DFT results

[DFT (PBEsol)] WCrN2 (P-6m2, #187): lattice constant a = 2.793 Å, lattice constant c = 5.396 Å, density = 12.02 g/cm³, mean distance to the nearest neighbour = 2.090 Å
[DFT (PBEsol)] Al5Ni2IrRu2 (P4mm, #99), +2.25% biaxial strain in the (001) plane: lattice constant a = 3.035 Å, lattice constant c = 14.16 Å, density = 8.233 g/cm³, mean distance to the nearest neighbour = 2.545 Å, shortest distance from Al to its first shell of neighbours = 2.504 Å, longest distance from Al to its first shell of neighbours = 3.035 Å
[DFT (PBEsol)] Ag2S (Cmcm, #63), -2.4% biaxial strain in the (001) plane: lattice constant a = 4.540 Å, lattice constant b = 6.779 Å, lattice constant c = 7.502 Å, density = 7.128 g/cm³, mean distance to the nearest neighbour = 2.406 Å, shortest distance from S to its first shell of neighbours = 2.401 Å; vs experimental value: unstrained Ag2S (beta): density 7.32 g/cm³ (298 K)
[r2SCAN+D3(BJ)] VGe2Sb (P3m1, #156), at 4 GPa: lattice constant a = 3.824 Å, lattice constant c = 19.87 Å, density = 6.293 g/cm³, mean distance to the nearest neighbour = 2.548 Å, shortest distance from Ge to its first shell of neighbours = 2.425 Å, longest distance from Ge to its first shell of neighbours = 2.766 Å
[PBE+D3(BJ)] ReMo2WS8 (P-6m2, #187): lattice constant a = 3.147 Å, lattice constant c = 24.00 Å, density = 6.602 g/cm³, mean distance to the nearest neighbour = 2.400 Å
[DFT (PBEsol)] orthorhombic MgSiN2, -1% biaxial strain in the (100) plane: lattice constant a = 5.316 Å, lattice constant b = 6.405 Å, lattice constant c = 4.944 Å, density = 3.173 g/cm³, mean distance to the nearest neighbour = 1.819 Å, shortest distance from Si to its first shell of neighbours = 1.730 Å; vs experimental value: MgSiN2 (Pna21): a = 5.282, b = 6.459, c = 4.986 Å (293 K, powder XRD, on the paper's own axes); unstrained MgSiN2 (Pna21): density 3140 kg/m³ (ceramic, 300 K)
[DFT (PBE)] t-HfO2: lattice constant a = 3.589 Å, lattice constant c = 5.228 Å, density = 10.38 g/cm³, mean distance to the nearest neighbour = 2.064 Å; vs experimental value: HfO2 (tetragonal, P42/nmc): density 10.01 g/cm³ (high-temperature phase)
[DFT (r2SCAN)] Mg4S3Te (Pm, #6), +2.25% uniaxial strain along [010]: lattice constant a = 9.636 Å, lattice constant b = 4.268 Å, lattice constant c = 9.816 Å, density = 2.646 g/cm³, mean distance to the nearest neighbour = 2.497 Å, shortest distance from S to its first shell of neighbours = 2.439 Å
[DFT (PBEsol)] beta-MnB, +1.5% biaxial strain in the (001) plane: lattice constant a = 5.441 Å, lattice constant b = 3.007 Å, lattice constant c = 4.035 Å, density = 6.614 g/cm³, mean distance to the nearest neighbour = 1.978 Å, shortest distance from Mn to its first shell of neighbours = 2.142 Å; vs experimental value: MnB (Pnma): a = 5.58, b = 2.98, c = 4.15 Å (room-temperature XRD, on the paper's own axes); unstrained MnB (orthorhombic, Pnma): density 6.45 g/cm³ (298 K)
[DFT (PBEsol)] ZrAl4MgN6 (Cm, #8): lattice constant a = 5.632 Å, lattice constant b = 9.784 Å, lattice constant c = 5.003 Å, density = 3.704 g/cm³, mean distance to the nearest neighbour = 1.913 Å, β of the conventional cell = 90.07 °
[DFT (PBEsol)] Al4Cu2NiPt (Pmmm, #47): lattice constant a = 3.013 Å, lattice constant b = 5.840 Å, lattice constant c = 5.904 Å, density = 7.813 g/cm³, mean distance to the nearest neighbour = 2.545 Å
[DFT (r2SCAN)] Sn2AlBiO6 (Fm-3m), at 6 GPa: lattice constant a = 7.866 Å, density = 7.771 g/cm³, mean distance to the nearest neighbour = 2.076 Å, mean distance from the Sn site to its 12 nearest neighbours = 2.782 Å
[DFT (PBE)] AuNaTe (P6_3/mmc, #194): lattice constant a = 4.701 Å, lattice constant c = 8.686 Å, density = 6.944 g/cm³, mean distance to the nearest neighbour = 2.968 Å, shortest distance from Au to its first shell of neighbours = 2.714 Å, longest distance from Au to its first shell of neighbours = 2.714 Å; vs experimental value: a = 4.567, c = 8.483 Å (diffraction)
[DFT (PBEsol)] Zr2PbBaO6 (Cm, #8), -0.75% biaxial strain in the (100) plane: lattice constant a = 5.986 Å, lattice constant b = 5.837 Å, lattice constant c = 8.266 Å, density = 7.163 g/cm³, mean distance to the nearest neighbour = 2.155 Å, shortest distance from Zr to its first shell of neighbours = 2.035 Å
[DFT (PBE)] GaInCu2O4 (P-6m2, #187), +0.75% uniaxial strain along [0001]: lattice constant a = 3.178 Å, lattice constant c = 23.46 Å, density = 6.080 g/cm³, mean distance to the nearest neighbour = 1.930 Å, shortest distance from O to its first shell of neighbours = 1.864 Å, longest distance from O to its first shell of neighbours = 2.076 Å
[DFT (r2SCAN)] Al3Cu4Ag3 (P3m1, #156), +3% biaxial strain in the (0001) plane: lattice constant a = 2.885 Å, lattice constant c = 20.67 Å, density = 7.341 g/cm³, mean distance to the nearest neighbour = 2.606 Å, shortest distance from Ag to its first shell of neighbours = 2.720 Å, longest distance from Ag to its first shell of neighbours = 2.885 Å